formula; symmetry; case; method; remark; volume [Å³ per atom]; experiment
monoclinic TaNbPt2; C2/m, monoclinic; +2.4% biaxial strain in the (001) plane; PET-MAD-S 1.6 (machine-learned potential); -; 16.7; -
monoclinic B5P2AsBi2; C2, monoclinic; at 10 GPa; r2SCAN; -; 14.1; -
hexagonal dihafnium sulfide; P63/mmc, hexagonal; +1.5% biaxial strain in the (0001) plane; MS-B86bl; -; 19.6; -
tetragonal HfRh6Ga; P4/mmm, tetragonal; -; rev-vdW-DF2; -; 14.6; -
A15 Nb3Si; Pm-3n; -; optB88-vdW; -; 16.9; Nb3Si (Pm-3m): volume = 18.79 Å³/atom (diffraction)
tetragonal Li5Cu3; P4/mmm, tetragonal; -; PBEsol; doubtful: two programs disagree under PBEsol; 13.6; -
monoclinic RbGaGeBr2Cl4; C2, monoclinic; -; MACE-MPA-0 (machine-learned potential); -; 34.0; -
tetragonal TaFeRu2; P4/mmm, tetragonal; -; PBEsol; -; 13.7; -
rhombohedral SnGe3; R3m, rhombohedral; -; PBEsol; -; 25.7; -
trigonal GeZr2S3Se3; P3m1, trigonal; -1.5% biaxial strain in the (10-10) plane; r2SCAN+rVV10; -; 22.6; -
monoclinic Ba2Cd; C2/m, monoclinic; -; r2SCAN; -; 47.2; Ba2Cd (I4/mmm): volume = 46.23 Å³/atom (diffraction)
orthorhombic Ga4AsSb3; Amm2, orthorhombic; -; PBEsol; -; 27.1; -